First-principles data

Compound & Space group & Case & observed & Method & Result \\
\hline
InGa₃Al₃P₇ & Cm & - & - & DFT-PBEsol & lattice constant a 12.92 Å; lattice constant b 3.897 Å; lattice constant c 11.71 Å; density 3.521 g/cm³; mean distance to the nearest neighbour 2.369 Å; β of the conventional cell 95.78 ° \\
Sn₄GeSeTe₄ & R3m & pressure: 1.5 GPa & - & DFT-PBE & lattice constant a 4.370 Å; lattice constant c 54.28 Å; density 6.309 g/cm³; mean distance to the nearest neighbour 3.004 Å; shortest distance from Te to its first shell of neighbours 2.927 Å; longest distance from Te to its first shell of neighbours 3.266 Å \\
CuSnO₂ & Imma & - & - & DFT-PBEsol & lattice constant a 5.326 Å; lattice constant b 5.410 Å; lattice constant c 9.270 Å; density 5.328 g/cm³; mean distance to the nearest neighbour 2.007 Å; shortest distance from O to its first shell of neighbours 1.931 Å \\
Na₃BiO₄ & Cmmm & biaxial ε_∥ = -2.4%, (001) plane & - & DFT-PBEsol & lattice constant a 6.551 Å; lattice constant b 9.181 Å; lattice constant c 3.343 Å; density 5.647 g/cm³; mean distance to the nearest neighbour 2.200 Å; shortest distance from Na to its first shell of neighbours 2.301 Å \\
P₄SeS₅ & Cm & pressure: 1 GPa & - & PBE+D3(BJ) & lattice constant a 12.46 Å; lattice constant b 3.409 Å; lattice constant c 8.667 Å; density 3.282 g/cm³; mean distance to the nearest neighbour 2.239 Å; shortest distance from Se to its first shell of neighbours 2.424 Å \\
LaPd₅ & P6/mmm & biaxial ε_∥ = -1.5%, (0001) plane & unstrained LaPd5 (P6/mmm): a = 5.3, c = 4.431 Å (diffraction) & DFT-r2SCAN & lattice constant a 5.268 Å; lattice constant c 4.531 Å; density 10.23 g/cm³; mean distance to the nearest neighbour 2.733 Å; shortest distance from Pd to its first shell of neighbours 2.634 Å; longest distance from Pd to its first shell of neighbours 2.728 Å \\
BaHf₂O₅ & C2/m & +1.5% [010] uniaxial strain & - & DFT-PBEsol & lattice constant a 18.05 Å; lattice constant b 4.141 Å; lattice constant c 9.685 Å; density 8.091 g/cm³; mean distance to the nearest neighbour 2.087 Å; shortest distance from Hf to its first shell of neighbours 1.919 Å \\
Ba₂TiSnO₆ & P4/mmm & - & - & DFT-PBE & lattice constant a 5.803 Å; lattice constant c 4.126 Å; density 6.421 g/cm³; mean distance to the nearest neighbour 2.197 Å; shortest distance from Ba to its first shell of neighbours 2.902 Å; longest distance from Ba to its first shell of neighbours 2.910 Å \\
Co₂GaSn & P4/mmm & pressure: 9 GPa & - & DFT-PBE & lattice constant a 2.979 Å; lattice constant c 5.930 Å; density 9.667 g/cm³; mean distance to the nearest neighbour 2.547 Å; shortest distance from Sn to its first shell of neighbours 2.637 Å; longest distance from Sn to its first shell of neighbours 2.979 Å \\
WMoSTe3 & P3m1 & +2% uniaxial strain along [11-20] & - & rev-vdW-DF2 & lattice constant a 3.442 Å; lattice constant c 13.62 Å; density 8.160 g/cm³; mean distance to the nearest neighbour 2.629 Å; shortest distance from S to its first shell of neighbours 2.457 Å; longest distance from S to its first shell of neighbours 2.474 Å \\
AgO₄I & I4̄2m & biaxial ε_∥ = +2.4%, (001) plane & unstrained AgO4I (I41/a): density 5.57 g/cm³ & PBE+D3(BJ) & lattice constant a 5.345 Å; density 4.964 g/cm³; strain normal to the (001) plane -2.949 % \\
Ti₂SiGe & P6̄m2 & biaxial ε_∥ = -1%, (112̄0) plane & - & DFT-PBEsol & lattice constant a 3.464 Å; lattice constant c 6.401 Å; density 4.841 g/cm³; mean distance to the nearest neighbour 2.558 Å; shortest distance from Ti to its first shell of neighbours 2.547 Å; longest distance from Ti to its first shell of neighbours 2.594 Å \\
Sr₂HfTiO₆ & P4/mmm & - & - & DFT-PBEsol & lattice constant a 4.015 Å; lattice constant c 7.962 Å; density 6.438 g/cm³; mean distance to the nearest neighbour 2.130 Å \\
hexagonal YAlO3 & P63/mmc & - & a = 3.68, c = 10.52 Å ((1,0)-type); YAlO3 (perovskite, Pnma): density 5.35 g/cm³ (from unit-cell volume) & DFT-r2SCAN & lattice constant a 3.451 Å; lattice constant c 11.39 Å; density 4.634 g/cm³; mean distance to the nearest neighbour 1.930 Å; shortest distance from Y to its first shell of neighbours 2.250 Å; longest distance from Y to its first shell of neighbours 2.250 Å \\
LaIrSi₃ & I4mm & - & a = 4.278, c = 9.83 Å (diffraction) & DFT-PBEsol & lattice constant a 4.256 Å; lattice constant c 9.817 Å; density 7.756 g/cm³; mean distance to the nearest neighbour 2.526 Å \\
ZnAl & R-3m & - & - & DFT-PBE & lattice constant a 2.872 Å; lattice constant c 13.35 Å; density 4.827 g/cm³; mean distance to the nearest neighbour 2.774 Å; shortest distance from Zn to its first shell of neighbours 2.774 Å; longest distance from Zn to its first shell of neighbours 2.872 Å \\